DFT results

Au2In3Sn intermetallic [R3m, no. 160] by PET-OMAD-S (machine-learned potential) => bulk modulus 68 GPa
MgHgSeTe [R3m, no. 160] by WC (remark: doubtful: the gap is so narrow that the bands may be crossed or inverted) => computed smallest direct gap 0.117 eV
zinc-blende SiGe [F-43m] by HSE06 hybrid DFT => computed smallest direct gap 2.180 eV
C14 Laves phase TiFe2, -2.4% equibiaxial strain in (0001) by r2SCAN meta-GGA (remark: doubtful) => density of states within about 0.4 eV of the Fermi level 0.780 states/eV per atom, spin polarisation near the Fermi level -8.79 %, largest spin moment on one atom 1.909 μB [measured: TiFe2 (P63/mmc): ordered moment 1.4 μB (for Fe, the largest, on the 6h site, at 4 K)]
SrBiSbO6 [P312, no. 149] by PBE+D3 => computed smallest direct gap 1.649 eV
cobalt nickel oxide CoNiO2 [P2/m, no. 10], -3% equibiaxial strain in (010) by DFT (PBE) => lattice constant a 2.941 Å, lattice constant b 3.012 Å, lattice constant c 4.126 Å, density 6.797 g/cm³, mean distance to the nearest neighbour 2.063 Å, shortest distance from Co to its first shell of neighbours 2.063 Å
hafnium tantalum niobium nitride HfTa2NbN4 [P-6m2, no. 187], +3.6% equibiaxial strain in (0001) by DFT (PBEsol) => strain normal to the (0001) plane -1.972 %
rhombohedral yttrium oxyfluoride [R-3m, no. 166], initially R-3m by WC (remark: doubtful: it includes the strain energy of another functional's geometry) => energy relative to the P4/nmm structure -13.33 meV/atom
cubic spinel zinc indate, biaxially strained by +1% in the (001) plane, cell otherwise fixed by MACE-MPA-0 (machine-learned potential) => energy relative to the unstrained cell 2.409 meV/atom, mean in-plane stress, positive in tension 2.858 GPa
ZrGeSiO6 [P2, no. 3] by WC => electron effective mass 0.99 m_e
brucite MgH2O2, strained +4.5% in shear between [0001] and [1-100] by rev-vdW-DF2 (remark: doubtful; without LO-TO splitting) => highest zone-center phonon 3621 cm-1 [measured: unstrained MgH2O2 (brucite, P-3m1): highest zone-centre phonon 3696 cm⁻¹ (powder, FTIR)]
ε-indium monoselenide, -2.4% equibiaxial strain in (0001) by PET-OMAD-S+D3(BJ) (machine-learned potential) => lowest optical phonon at the zone centre (negative if imaginary) 12.44 cm⁻¹
tungsten cobalt silicide WCo2Si [Fm-3m, no. 225] by r2SCAN meta-GGA => magnetic moment 0.98 μB/atom
TiSi (titanium monosilicide) [F-43m, no. 216] by PET-MAD-S 1.6 (machine-learned potential) => energy relative to the Cmmm structure 1223 meV/atom
MnFe2Nb2O8 [C2/c] by PBE+U => lattice constant a 19.57 Å, lattice constant b 6.124 Å, lattice constant c 5.283 Å, β of the conventional cell 91.00 °
BaSrCr2O6 [Fm-3m] by DFT (PBEsol) (remark: not the ground state) => volume 11.4 Å³/atom
KZnBi [P4/nmm] by SevenNet-0 (machine-learned potential) => lowest optical phonon at the zone centre (negative if imaginary) 24.53 cm⁻¹
Pd2AuAg intermetallic [C2/m, no. 12] by PET-OMat-S (machine-learned potential) (remark: without LO-TO splitting) => highest zone-center phonon 188 cm-1
Al5P4Sb [I-4] by MACE-MPA-0 (machine-learned potential) (remark: without LO-TO splitting) => highest zone-center phonon 405 cm-1
Na8SeS3 [Pm-3m] by PET-OMat-S (machine-learned potential) => lowest optical phonon at the zone centre (negative if imaginary) 94.83 cm⁻¹
Na2Zn3Te4 [P-43m], +1% biaxial strain in the (111) plane by DFT-LDA => volume 28.5 Å³/atom
hafnium zirconium titanium oxide HfZr2TiO8 [I-4, no. 82], ε_[001] = +3%, uniaxial by DFT (PBEsol) => volume 11.1 Å³/atom
cesium rubidium magnesium chloride CsRbMg2Cl6 [P-6m2, no. 187], -3% equibiaxial strain in (0001) by PBE0@PBE => computed smallest direct gap 7.228 eV
zirconium hafnium molybdenum silicide ZrHf2MoSi8 [C222, no. 21] by RPBE (remark: doubtful: it includes the strain energy of another functional's geometry) => formation energy -0.45 eV/atom
ZnGeN2 (zinc germanium nitride) [P-6m2, no. 187] by DFT-LDA => volume 12.3 Å³/atom [measured: ZnGeN2 (Pna21): volume 11.40 Å³/atom (diffraction)]
Li2PdBr4 [P4/mmm] by DFT (PBEsol) => formation energy -1.03 eV/atom
ReFeCoNi intermetallic [Pmmm, no. 47] by DFT (PBE) (remark: not the ground state) => magnetic moment 0.28 μB/atom
hcp lanthanum [P6_3/mmc, no. 194], +0.8% equibiaxial strain in (0001) by DFT-LDA => density of states within about 0.2 eV of the Fermi level 1.783 states/eV per atom, mean Fermi velocity 3.828 10⁵ m/s, energy relative to the unstrained cell 0.611 meV/atom, mean in-plane stress, positive in tension 0.352 GPa
Cs2Ca2Cl5Br [Cmmm, no. 65] by PET-OMAD-S (machine-learned potential) => shear modulus (Hill average) 13.89 GPa, Young's modulus (Hill average) 35.26 GPa
Ga4GeTe7 [P-3m1, no. 164] by DFT-LDA => density of states within about 0.4 eV of the Fermi level 0.438 states/eV per atom
YAl3N4 [Pm-3m], on the lattice of ScAl3N4 by r2SCAN meta-GGA => hole mass (harmonic mean over directions) 0.435 m_e
calcium bismuth tantalum oxide Ca3BiTaO7 [I4mm, no. 107] by AM05 => computed band gap 0.00 eV